At the DFT (r2SCAN) level, EuYBrF4 in Pmma (remark: the magnetic order is undecided) shows a maximum magnetic moment on an individual atom of 6.75 μ_B, a magnetization of 0.62 T and a ferromagnetic stabilization energy relative to the lowest competing magnetic order of 0.0 meV per magnetic atom.
According to r2SCAN+rVV10, K2CuVS4 in Fddd has a ΔE_rxn for S(s) loss of 1.23 eV per S atom and a weight loss as sulfur in the first decomposition step of 9.4 %.
According to DFT-PBE, NdNbN2 in Fd-3m (remark: 4f moments left out) has a magnetization M of 0.00 μB/atom.
At the r2SCAN+U level, V3O4F in Cc shows a maximum magnetic moment on an individual atom of 1.48 μ_B, a magnetization of 0.00 T and a ferromagnetic stabilization energy relative to the lowest competing magnetic order of -18 meV per magnetic atom.
According to r2SCAN+rVV10, Tl3CdF5 in P4/nmm has an atomic volume of 18.5 Å³/atom.
At the DFT-PBE level, CsICl2 in R-3m shows a heat of formation of -1.16 eV per atom. As measured, it has a formation enthalpy of -511 kJ/mol (powder, reaction calorimetry with aqueous silver nitrate).
According to r2SCAN+rVV10, ReO2Cl2 in I4/mmm has a computed electronic band gap of 0.00 eV.
According to r2SCAN with independent particles and G0W0's gap, ordered inverse spinel magnesium orthostannate in P4_122 (gap: G0W0, wavelength: 589, thickness: 500) has a spread in the absorption edge across light polarizations of 0.01 eV, an α(589 nm) of 0.00 per μm, an independent-particle electronic dielectric constant of 2.96 and an Abbe value of 58.6.
At the r2SCAN+U level, MnCrO4 in P2/c shows a heat of formation of -1.91 eV per atom.
At the DFT (r2SCAN) level, Ti8NbC in R-3m shows an atomic volume of 16.3 Å³/atom.
According to r2SCAN+U, serrabrancaite (MnPO4·H2O) has a maximum magnetic moment on an individual atom of 3.34 μ_B, a magnetization of 0.00 T and a ferromagnetic stabilization energy relative to the lowest competing magnetic order of -7 meV per magnetic atom.
According to r2SCAN+rVV10, GdFe2Si2 in I4/mmm has an atomic volume of 15.6 Å³/atom.